{"compound": "ZnO (zinc oxide)", "method": "GGA-PBEsol", "remark": "without LO-TO splitting", "highest-frequency Γ mode without LO–TO splitting [cm-1]": 535, "experiment": "highest zone-centre phonon = 552 cm⁻¹ (the silent B1 mode, at 10 K, by inelastic neutron scattering, on a single crystal)"}
{"compound": "wurtzite LiBr", "space_group": "P63mc", "system": "under uniaxial strain of -4.5% in the [1-100] direction", "method": "GGA-PBEsol", "remark": "without LO-TO splitting", "highest-frequency Γ mode without LO–TO splitting [cm-1]": 344, "experiment": "LiBr (Fm-3m): highest zone-centre phonon = 170 cm⁻¹ (film, far-infrared transmission)"}